At the r2SCAN, from the Fermi surface level, monoclinic Ni₁₆P₆Ru₄Ti₃ in No. 5 shows a ⟨ħω_p⟩ of 1.09 eV.
According to r2SCAN+rVV10, from the Fermi surface, rhombohedral BiNaNb₂S₄ in No. 166 has a ⟨ħω_p⟩ of 3.89 eV.
According to r2SCAN+rVV10, from the Fermi surface, tetragonal Nb₂TaTe₂ in No. 139 has a ⟨ħω_p⟩ of 4.11 eV.
According to r2SCAN+rVV10, from the Fermi surface, AlB2-type B₂Nb in No. 191 has a ⟨ħω_p⟩ of 8.72 eV.
At the r2SCAN, from the Fermi surface level, KCu2S2 in I4/mmm shows a ⟨ħω_p⟩ of 2.56 eV.
According to r2SCAN, from the Fermi surface, orthorhombic NbPt in No. 51 has a ⟨ħω_p⟩ of 4.53 eV.
According to r2SCAN, from the Fermi surface, monoclinic Ge₂HfMoRh₂ in No. 11 has a ⟨ħω_p⟩ of 2.29 eV.
At the PBE, from the Fermi surface level, YCo3Ge2 in P6/mmm shows a ⟨ħω_p⟩ of 3.85 eV.
At the r2SCAN, from the Fermi surface level, B20 RhSi shows a ⟨ħω_p⟩ of 1.44 eV. Measurements on it find a plasma energy of 1.39 eV (Drude fit to the optical conductivity from reflectivity).
At the r2SCAN, from the Fermi surface level, LuReB2 in Pnma shows a ⟨ħω_p⟩ of 1.18 eV.
At the r2SCAN+rVV10, from the Fermi surface level, orthorhombic AgSr in No. 62 shows a ⟨ħω_p⟩ of 3.45 eV.
At the r2SCAN+rVV10, from the Fermi surface level, orthorhombic B₃Mo₂NiTi in No. 63 shows a ⟨ħω_p⟩ of 3.57 eV.
At the r2SCAN, from the Fermi surface level, NbH in Cccm shows a ⟨ħω_p⟩ of 5.68 eV.
According to r2SCAN, from the Fermi surface, hexagonal B₂Co₃Zr in No. 191 has a ⟨ħω_p⟩ of 4.59 eV.
According to r2SCAN, from the Fermi surface, hexagonal CaCuLiZn₃ in No. 187 has a ⟨ħω_p⟩ of 5.65 eV.
According to r2SCAN+rVV10, from the Fermi surface, Zr2PCl2 in P-3m1 has a ⟨ħω_p⟩ of 4.39 eV.